We ran r2SCAN meta-GGA on CaIrO3 in Pnma and found that its shear modulus is 72 GPa and its Young's modulus is 191 GPa.
We ran r2SCAN meta-GGA on Ag1 Hf1 in P4/nmm and found that its shear modulus is 54 GPa and its Young's modulus is 143 GPa.
When Ca2 P1 Rh3 in R-3m is calculated with r2SCAN meta-GGA, the shear modulus is 53 GPa and the Young's modulus is 141 GPa.
We ran r2SCAN+U on Ni3Fe2(HPO3)4(SeO3)2·2H2O in P-1 and found that its shear modulus is 24 GPa and its Young's modulus is 63 GPa.
When Cu2 Pr1 Si2 in I4/mmm is calculated with r2SCAN+rVV10, the shear modulus is 81 GPa and the Young's modulus is 199 GPa.
We ran r2SCAN meta-GGA on Ni1 Sn2 Sr1 in Cmcm and found that its shear modulus is 32 GPa and its Young's modulus is 83 GPa.
We ran r2SCAN+rVV10 on Ca1 Cu2 Sn2 in C2/m and found that its shear modulus is 33 GPa and its Young's modulus is 85 GPa.
When Y2Si2O7 in P21/m is calculated with r2SCAN meta-GGA, the shear modulus is 63 GPa and the Young's modulus is 160 GPa. In the lab, Y2Si2O7 (C2/m) shows a shear modulus of 65 GPa. In the lab, Y2Si2O7 (beta (type C), C2/m) shows a Young's modulus of 188 GPa (ceramic, 300 K, nanoindentation).
We ran r2SCAN meta-GGA on In7 Te10 in R32 and found that its shear modulus is 10 GPa and its Young's modulus is 25 GPa.
We ran r2SCAN+U on CuHgMn2O6 in C2/m and found that its shear modulus is 34 GPa and its Young's modulus is 83 GPa.
When Ag1 Al8 in P-3m1 is calculated with r2SCAN meta-GGA, the shear modulus is 46 GPa and the Young's modulus is 119 GPa.
When NaLiZn3O4 in Cm is calculated with r2SCAN meta-GGA, the shear modulus is 41 GPa and the Young's modulus is 107 GPa.
When Al3 Cu2 Tb1 in P6/mmm is calculated with r2SCAN meta-GGA, the shear modulus is 79 GPa and the Young's modulus is 190 GPa.
When Ho2InTe in Cmcm is calculated with r2SCAN+rVV10, the shear modulus is 39 GPa and the Young's modulus is 98 GPa.
We ran r2SCAN meta-GGA on B2 Dy1 Ru1 in Pnma and found that its shear modulus is 116 GPa and its Young's modulus is 291 GPa.
When In1 Nb3 O9 in P2_1 is calculated with r2SCAN+rVV10, the shear modulus is 48 GPa and the Young's modulus is 128 GPa.